Calculated properties

Cd2SeTe in P3m1 by r2SCAN → formation energy -0.6 eV/atom
orthorhombic strontium carbonate in #44 by PBEsol → formation energy -2.3 eV/atom [experiment: SrCO3 (strontianite, Pnma): formation enthalpy = -291.9 kcal/mol, or -2.532 eV/atom (298 K)]
trigonal WTa$_3$Hf$_2$C$_6$ in #164 by LDA (remark: doubtful: it includes the strain energy of another functional's geometry) → formation energy -0.7 eV/atom
monoclinic ordered Mo$_{0.5}$W$_{2.5}$RuCN in #5 by optB88-vdW (remark: doubtful: it includes the strain energy of another functional's geometry) → formation energy -0.1 eV/atom
orthorhombic ordered Cd$_{0.75}$Zn$_{0.25}$Te in #38 by rSCAN (remark: doubtful: it includes the strain energy of another functional's geometry) → formation energy -0.5 eV/atom
monoclinic Sb$_2$PS$_2$ in #12 by rVV10 → formation energy -0.3 eV/atom
trigonal ordered Hf$_{0.8}$Zr$_{0.2}$S$_{1.2}$Se$_{0.8}$ in #156 by optB88-vdW (remark: doubtful: it includes the strain energy of another functional's geometry) → formation energy -1.6 eV/atom
tetragonal Al$_2$CS in #122 by rMS-RPBEl → formation energy -0.6 eV/atom
cubic PtCa$_4$ in #221 by LDA (remark: doubtful: it includes the strain energy of another functional's geometry) → formation energy -0.4 eV/atom
trigonal InLaSi$_2$ in #164 by LDA → formation energy -0.4 eV/atom
Ga5N4 in R-3m by rVV10 → formation energy 0.1 eV/atom
tetragonal SnCu$_2$ in #129 by HSE06 → formation energy 0.0 eV/atom
tetragonal RuLa$_2$Ca in #123 by HSE06 → formation energy -0.2 eV/atom
trigonal HfSn$_2$S$_2$Se$_4$ in #156 by vdW-DF3-opt2 → formation energy -0.8 eV/atom
monoclinic SnAg$_4$Pd in #12 by MACE-MPA-0 (machine-learned potential) → formation energy -0.1 eV/atom
tetragonal TlAgTe in #129 by vdW-DF3-opt2 (remark: doubtful: it includes the strain energy of another functional's geometry) → formation energy -0.2 eV/atom [experiment: TlAgTe (Pnma): formation enthalpy = -64 kJ/mol (at 298 K, by electromotive force measurements)]